PbFCl-type EuOCl (P4/nmm): theory against experiment

### Density
| source | value | notes |
|---|---|---|
| r2SCANh | 6.37 g/cm³ | calculated |
| PBE | 6.18 g/cm³ | calculated |
| r2SCAN+rVV10 | 6.44 g/cm³ | calculated |
| r2SCAN | 6.33 g/cm³ | calculated |
| expt. | 6.42 g/cm³ | - |

### Lattice constant c
| source | value | notes |
|---|---|---|
| PBEsol | 6.709 Å | calculated |
| expt. | 6.695 Å | diffraction |

### Volume
| source | value | notes |
|---|---|---|
| r2SCAN+rVV10 | 17.47 Å³/atom | calculated |
| PBE | 18.22 Å³/atom | calculated |
| r2SCAN | 17.8 Å³/atom | calculated |
| r2SCANh | 17.67 Å³/atom | calculated |
| expt. | 17.54 Å³/atom | diffraction |

### Formation energy
| source | value | notes |
|---|---|---|
| r2SCAN | -2.894 eV/atom | calculated |
| PBE | -2.601 eV/atom | calculated |
| r2SCANh | -2.916 eV/atom | calculated |
| r2SCAN+rVV10 | -2.997 eV/atom | calculated |
| expt. | -903.4 kJ/mol, or -3.121 eV/atom | formation enthalpy, solution calorimetry in 1.000 N HCl |

### Lattice constant a
| source | value | notes |
|---|---|---|
| PBEsol | 3.917 Å | calculated |
| expt. | 3.965 Å | PbFCl type |
| expt. | 3.965 Å | - |